Calculated properties

DFT (r2SCAN) gives Ti₂GeSi₃ (C222) (+0.75% uniaxial strain parallel to [001]) an atomic volume of 15 Å³/atom.
PET-OMat-S (machine-learned potential) gives ZnGeO3 (C2/c) (+2.4% uniaxial strain along [001]) an atomic volume of 13 Å³/atom.
DFT (r2SCAN) predicts that MnCoGe (P6₃/mmc) (remark: doubtful) has an atomic volume of 13 Å³/atom.
PBEsol+D3(BJ) gives MgZnO₂ (Pmn2₁) an atomic volume of 12 Å³/atom.
PET-OMat-S (machine-learned potential) predicts that AgCu2Al3 (P4/mmm) has an atomic volume of 14 Å³/atom.
PET-MAD-S 1.6 (machine-learned potential) gives Ti₄CN₃ (C2/m) (+0.8% uniaxial strain parallel to [100]) an atomic volume of 10 Å³/atom.
EAM (force field) predicts that FeNi (Pm3̄m) has an atomic volume of 12 Å³/atom. As measured, FeNi (P4/mmm) has a volume of 11.49 Å³/atom (diffraction).
SevenNet-l3i5 (machine-learned potential) gives CrFeCuIn (P4mm) (at 8 GPa) (remark: not the ground state) an atomic volume of 14 Å³/atom.